Within PBEsol, Mg3BeN2O (P4/mmm) (remark: without LO-TO splitting) is found to have a highest-frequency Γ mode without LO–TO splitting of 1280 cm^-1.

As measured, GaAs (P63mc) has a highest zone-centre phonon of 267 cm⁻¹ (nanostructure, Raman scattering at room temperature). wurtzite GaAs (No. 186) (-3% biaxial strain in the (11-20) plane) was studied in PET-OMAD-S+D3(BJ) (machine-learned potential) (remark: without LO-TO splitting), where its highest-frequency Γ mode without LO–TO splitting equals 282 cm^-1.

Within HSE06, potassium strontium magnesium sulfide (K2SrMg2S4) (No. 12) (remark: without LO-TO splitting) is found to have a highest-frequency Γ mode without LO–TO splitting of 403 cm^-1.

Within rev-vdW-DF2, La3PAs2 (No. 71) (remark: without LO-TO splitting) is found to have a highest-frequency Γ mode without LO–TO splitting of 230 cm^-1.

Within PET-OMAD-S (machine-learned potential), HgZn3Te4 (P-43m) (remark: without LO-TO splitting) is found to have a highest-frequency Γ mode without LO–TO splitting of 179 cm^-1.

MnGa2 intermetallic (No. 123) was studied in PET-OMat-S (machine-learned potential) (remark: without LO-TO splitting), where its highest-frequency Γ mode without LO–TO splitting equals 300 cm^-1.

barium thallium oxide (Ba2Tl2O5) (No. 46) (-2.4% biaxial strain in the (001) plane) was studied in PBEsol (remark: without LO-TO splitting), where its highest-frequency Γ mode without LO–TO splitting equals 566 cm^-1.

Within HSE06, magnesium cadmium zinc sulfide (MgCd2Zn2S5) (No. 44) (-1% biaxial strain in the (001) plane) (remark: without LO-TO splitting) is found to have a highest-frequency Γ mode without LO–TO splitting of 395 cm^-1.

cesium magnesium hydride (Cs2MgH4) (No. 139) (-1.6% uniaxial strain along [100]) was studied in HSE06 (remark: without LO-TO splitting), where its highest-frequency Γ mode without LO–TO splitting equals 1032 cm^-1.

Within HSE06, NaPSSe2 (No. 71) (remark: without LO-TO splitting) is found to have a highest-frequency Γ mode without LO–TO splitting of 541 cm^-1.

Within BEEF-vdW, CS14 (No. 166) (at 1.5 GPa) (remark: without LO-TO splitting) is found to have a highest-frequency Γ mode without LO–TO splitting of 1521 cm^-1.

W2MoS4Se2 (No. 187) was studied in GFN1-xTB (tight binding) (remark: doubtful: it relaxed to a cell whose proportions differ from the given one's by over 8%; without LO-TO splitting), where its highest-frequency Γ mode without LO–TO splitting equals 445 cm^-1.